Calculated properties

According to GFN1-xTB (tight binding), hexagonal-diamond Ge [No. 194] (under biaxial strain of +1.5% in the (0001) plane, other dimensions fixed) (remark: without LO-TO splitting) has a highest zone-center phonon frequency of 220 cm-1. In experiments on unstrained Ge (4-layer polytype, P63/mmc), the highest zone-centre phonon is 299 cm⁻¹ (powder, Raman). According to GFN1-xTB (tight binding), trigonal AlGaP$_{2}$ [No. 156] (remark: without LO-TO splitting) has a highest zone-center phonon frequency of 370 cm-1. At the MACE-MPA-0 (machine-learned potential) level, tetragonal CN$_{5}$Nb$_{5}$Zr [No. 99] (remark: without LO-TO splitting) shows a highest zone-center phonon frequency of 615 cm-1. According to DFT (PBE), tetragonal InPS$_{4}$ [No. 82] (+2% [100] uniaxial strain) (remark: without LO-TO splitting) has a highest zone-center phonon frequency of 526 cm-1.